Computed values

| Formula | Space group | System | Theory | Remark | Result | measured |
|---|---|---|---|---|---|---|
| SnGe$_7$C$_4$ | P3m1 | uniaxial strain ε = -0.5% along [11$\bar{2}$0] | DFT (r2SCAN) | - | density of states within about 0.4 eV of the Fermi energy 0.137 states/eV per atom; elastic strain energy 0.182 meV atom⁻¹; stress along the uniaxial loading direction (positive for tension) -0.804 GPa | - |
| AgGaTe2 | I-42d | +3% biaxial strain in the (110) plane, other dimensions held | DFT (r2SCAN) | - | elastic strain energy 16.92 meV atom⁻¹; ⟨σ$_∥$⟩ (tension positive) 2.746 GPa | - |
| AuGaTe2 | I-42d | - | PBEsol+SOC | doubtful: so small a gap may close between the k-points | calculated band gap 0.04 eV | - |
| SrAg$_5$ | P6/mmm | - | HISS | - | density of states within about 0.2 eV of the Fermi energy 0.370 states/eV per atom | - |
| YCd | R-3m | - | PET-OMat-S (machine-learned potential) | - | V/N 26.4 A^3/atom | YCd (Pm-3m): volume = 25.72 Å³/atom (diffraction) |
| ScPtAg | I4mm | - | rev-vdW-DF2 | - | density of states within about 0.2 eV of the Fermi energy 0.516 states/eV per atom; mean carrier speed at the Fermi energy 4.539 10⁵ m/s | - |
| Mg$_4$ZnSe$_5$ | R3m | - | hybrid DFT (HSE06) | - | calculated band gap 2.99 eV | - |
| Ta$_4$GaZnC$_2$ | P$\bar{6}$m2 | - | PET-OMat-S (machine-learned potential) | - | elastic stiffness c44 107.9 GPa; ν$_H$ 0.263; polycrystalline P-wave velocity 4.872 km s⁻¹; transverse acoustic velocity v$_T$ in polycrystalline form 2.761 km s⁻¹; Debye temperature from elastic constants 374.7 K | - |